{"formula": "aluminum iodate", "sg": "P6₃, No. 173", "xc": "r²SCAN", "volume [Å³ per atom]": 14}
{"formula": "RhAsPo", "sg": "P2₁3, No. 198", "xc": "r²SCAN", "calculated least direct gap [eV]": 0.72}
{"formula": "K₂P₃", "sg": "Fddd, No. 70", "case": "(111) surface", "xc": "r²SCAN", "surface energy [J/m²]": 0.3}
{"formula": "mercury indium sulfide", "sg": "Fd3̄m, No. 227", "xc": "r²SCAN+rVV10", "bulk modulus [GPa]": 76}
{"formula": "δ-LiV₂O₅", "xc": "r²SCAN", "shear modulus [GPa]": 23, "Young's modulus [GPa]": 62}
{"formula": "famatinite-type Cu₃SbSe₄", "case": "(001) surface", "xc": "r²SCAN", "adsorption energy of whole H2O in r2SCAN [eV]": -0.40}
{"formula": "BaCu₂GeSe₄", "sg": "P3₁21, No. 152", "xc": "r²SCAN", "electronic permittivity by r2SCAN": 8.69}
{"formula": "RbTa(PO₄)₂", "sg": "C2/m, No. 12", "xc": "r²SCAN", "shear modulus [GPa]": 17, "Young's modulus [GPa]": 42}
{"formula": "D022 TiAl3", "sg": "I4/mmm", "case": "interstitial Ni", "xc": "r²SCAN", "binding energy of one added Ni atom [eV]": -0.23, "volume that one added Ni atom takes up [Å³]": 14.5, "change of the cell's net moment with one Ni atom added [μB]": 0.00}
{"formula": "Ca₂(O₂)F₂", "sg": "C2/m, No. 12", "xc": "r²SCAN+rVV10", "volume [Å³ per atom]": 13}
{"formula": "Ag₂SeF₆", "sg": "P4₂/mnm, No. 136", "xc": "HSE", "calculated least direct gap [eV]": 4.56, "calculated band gap with spin-orbit coupling [eV]": 4.22, "density [g/cm³]": 4.52, "energy above competing phases [meV/atom]": 51}
{"formula": "Co₃Sn₇", "sg": "Im3̄m, No. 229", "xc": "r²SCAN", "adsorption energy of H by r2SCAN [eV]": -0.338, "adsorption energy of CO by r2SCAN [eV]": -2.06, "adsorption energy of H less that of CO by r2SCAN [eV]": 1.73}
{"formula": "niccolite (nickel arsenide)", "case": "(202̄1) surface, no spin", "xc": "r²SCAN+rVV10", "surface energy [J/m²]": 1.2}
{"formula": "Ta3Cd2N", "sg": "P4132", "xc": "r²SCAN", "density [g/cm³]": 13.93, "energy above competing phases [meV/atom]": 198, "cohesive energy [eV/atom]": 5.45, "states at Fermi level [per eV per atom]": 0.20}
{"formula": "cesium magnesium iodide", "sg": "P6₃/mmc, No. 194", "xc": "HSE", "calculated least direct gap [eV]": 4.19, "calculated band gap with spin-orbit coupling [eV]": 3.95, "expt.": "band gap 4.8 eV (CsNiCl3 type, approximate value)"}
{"formula": "MgSiTeO₆", "sg": "P3̄1c, No. 163", "case": "(0001) surface", "xc": "r²SCAN", "surface energy [J/m²]": 1.0}
{"formula": "Zr₃N₂", "sg": "R3̄m, No. 166", "xc": "r²SCAN", "shear modulus [GPa]": 105, "Young's modulus [GPa]": 267}
{"formula": "GaAl₂N₃", "sg": "Cm, No. 8", "xc": "HSE", "calculated least direct gap [eV]": 4.72, "calculated band gap with spin-orbit coupling [eV]": 4.72, "expt.": "GaAl2N3 (alloy, P63mc): band gap 4.87 eV (film, optical transmittance and reflectance)"}
{"formula": "K₂P₂S₆", "sg": "Immm, No. 71", "xc": "r²SCAN+rVV10", "volume [Å³ per atom]": 25}
{"formula": "MgCdFe₂Ti₂(PO₄)₆", "sg": "R3, No. 146", "case": "(112̄6) surface", "xc": "r²SCAN+U", "remark": "perhaps lowered by a distortion", "surface energy [J/m²]": 0.8}
{"formula": "Ca₂CrWO₆", "sg": "P2₁/c, No. 14", "xc": "HSE", "calculated least direct gap [eV]": 1.03, "density [g/cm³]": 6.06, "energy above competing phases [meV/atom]": 59}
{"formula": "BiRuO4", "sg": "P-1", "xc": "r²SCAN", "density [g/cm³]": 8.20, "cohesive energy [eV/atom]": 4.52}
{"formula": "half-Heusler lithium zinc antimonide", "xc": "r²SCAN", "volume [Å³ per atom]": 21}
{"formula": "K₄MgBr₆", "sg": "R3̄c, No. 167", "xc": "r²SCAN+rVV10", "density [g/cm³]": 3.15, "energy above competing phases [meV/atom]": 0, "cohesive energy [eV/atom]": 3.22}
{"formula": "SrAu2", "sg": "Imma", "xc": "r²SCAN+rVV10", "volume [Å³ per atom]": 24, "expt.": "volume 24.15 Å³/atom (diffraction)"}
{"formula": "Ba4GeAs4", "sg": "P-43n", "xc": "HSE", "calculated least direct gap [eV]": 1.47}
{"formula": "FeZn", "sg": "P4/mmm, No. 123", "xc": "r²SCAN", "formation energy [eV per atom]": 0.0}
{"formula": "A15 Nb₃Au", "case": "(110) surface", "xc": "r²SCAN+rVV10", "surface energy [J/m²]": 2.8}
{"formula": "AgCd2GaSe4", "sg": "Cm", "case": "(010) surface", "xc": "r²SCAN+rVV10", "semilocal electron affinity [eV]": 5.12, "semilocal ionisation energy [eV]": 5.27}
{"formula": "InAsTe", "sg": "Pnma, No. 62", "case": "(001) surface", "xc": "r²SCAN+rVV10", "surface energy [J/m²]": 0.2}
{"formula": "Li₂ZnSnS₄", "sg": "I4̄, No. 82", "xc": "r²SCAN", "formation energy [eV per atom]": -1.1}
{"formula": "Ti₃Al₅", "sg": "P4/mmm, No. 123", "xc": "r²SCAN", "density [g/cm³]": 3.59, "cohesive energy [eV/atom]": 4.32, "states at Fermi level [per eV per atom]": 0.579}